First-principles data

According to r2SCAN+D3(BJ), the (111) surface of antifluorite magnesium germanide (Fm-3m) (14.7 Å thin film) has a calculated smallest direct gap of 1.328 eV. Experiment gives bulk Mg2Ge (antifluorite, Fm-3m) a smallest direct gap of 1.64 eV (E0 transition at k = 0, tentative assignment, electroreflectance).

At the SOGGA level, the (11-20) surface of ordered BaS0.25Se0.75 (R-3m) (11.5 Å thin film) shows an ionization energy of 3.75 eV.

At the r2SCAN meta-GGA level, vanadium on the zinc site in zinc telluride (ZnTe) (F-43m) (1 out of 16) shows a net spin moment of the cell of 3 μB and a largest spin moment on one atom of 2.669 μB.

At the r2SCAN meta-GGA level, Sb6S4Te5 (C2/m) shows a hole mass (harmonic mean over directions) of 0.599 m_e.

According to vdW-DF-C09, AlIn2Se3 (P1) has a hole mass (harmonic mean over directions) of 0.300 m_e.

According to r2SCAN+rVV10, neutral antisite rhodium on the sodium sublattice in NaRhSe2 (R-3m) (28 atoms/cell) has a net spin moment of the cell of 2 μB and a largest spin moment on one atom of 1.420 μB.

According to PBEsol+SOC, the (100) surface of GdCoSi3 (I4mm) (4.0 Å thin film) has a work function of 4.35 eV.

At the HSE06 hybrid DFT level, a (110) film of Ta3Pt4 (about 7 Å thick, with Ti for the outermost Ta) shows a calculated band gap of 0.00 eV.

According to r2SCAN+rVV10, Ag substituting for Li in ferroelectric LiNbO3 (R3c) (1 in 8) has a substitution energy of 4.17 eV.

According to HSE06 hybrid DFT, a neutral Al vacancy in Sr2HfAlO6 (Fm-3m) (40-atom cell) (remark: doubtful: a missing or small moment may come from starting with too little spin, or none) has a density of states within about 0.4 eV of the Fermi level of 0.446 states/eV per atom.

According to r2SCAN meta-GGA, a neutral Cr vacancy (14-fold site) in Nb4WCr3N4 (Amm2) (24-atom cell) has a density of states within about 0.4 eV of the Fermi level of 0.440 states/eV per atom.

At the rMS-RPBEl level, the (11-20) surface of InSnSb (P3m1) (8.6 Å thin film) shows a calculated band gap of 0.00 eV.

At the r2SCAN meta-GGA level, oxygen on the nitrogen site (site 1 of 7) in Hf3Ti4N7 (R3m) (14.3% O substitution) shows a lattice constant a of 3.085 Å, a lattice constant c of 53.25 Å, a mean distance from the doped site to its 6 nearest neighbours of 2.263 Å and a change in volume per atom of 0.209 %.

At the r2SCAN meta-GGA level, F substituting for O in Sr2ScRuO6 (R-3) (1 in 18) (remark: not the ground state) shows a lattice constant a of 5.661 Å, a lattice constant c of 13.80 Å, a mean distance from the doped site to its 2 nearest neighbours of 2.155 Å and a change in volume per atom of 0.551 %.

At the HSE06 hybrid DFT level, the (10-10) surface of Mg3Y3Au2Cu (P-62m) (13.0 Å thin film) shows a density of states within about 0.2 eV of the Fermi level of 0.642 states/eV per atom.

At the vdW-DF-cx level, HfZrTi2S4Se4 (C2/m) (remark: doubtful: it includes the strain energy of another functional's geometry) shows a formation energy of -1.39 eV/atom.

At the DFT (PBEsol) level, the (11-20) surface of PbCd2STe2 (P3m1) (11.7 Å thin film) shows an ionization energy of 5.02 eV.

At the HISS+SOC level, the (100) surface of MgAuZn2 (I4/mmm) (6.0 Å film) (remark: doubtful: it includes the strain energy of another functional's geometry) shows a surface energy of 1.12 J/m2.

At the SOGGA level, NpAl2 (Fd-3m) shows a density of states within about 0.4 eV of the Fermi level of 1.910 states/eV per atom, a spin polarisation near the Fermi level of 68.01 % and a largest spin moment on one atom of 3.815 μB. As measured, NpAl2 (Fd-3m) has an ordered moment of 1.5 μB (polycrystal, for Np, neutron diffraction).

At the r2SCAN meta-GGA level, palladium on the gold site in NiAu2 (I4/mmm) (1 out of 18) shows a density of states within about 0.4 eV of the Fermi level of 0.817 states/eV per atom and a largest spin moment on one atom of 0.801 μB.

According to TASK, a neutral missing aluminum atom (site 4 of 5) in Ga2Al5PAs6 (Cm) (28 atoms/cell) (remark: doubtful: the moment doesn't fit the electron count, so bands are partly filled on this k-mesh) has a net spin moment of the cell of 0.832 μB and a largest spin moment on one atom of 0.178 μB.

According to r2SCAN+rVV10+SOC, the (110) surface of ordered Cd0.5Zn0.5S (Pmn21) (6.8 Å thin film) has an ionization energy of 6.22 eV.

According to HSE06 hybrid DFT, a neutral missing lutetium atom in lutetium fluoride (LuF3) (Pm-3m) (32 atoms/cell) (remark: doubtful: two programs disagree under PBEsol) has a calculated widest gap near the Fermi level of 4.546 eV.

According to DFT-LDA, the (10-10) surface of lead selenide (PbSe) (P63/mmc) (14.6 Å thin film) has an electron affinity of 4.73 eV. When PbSe (Fm-3m) is measured, the electron affinity is 4.2 eV.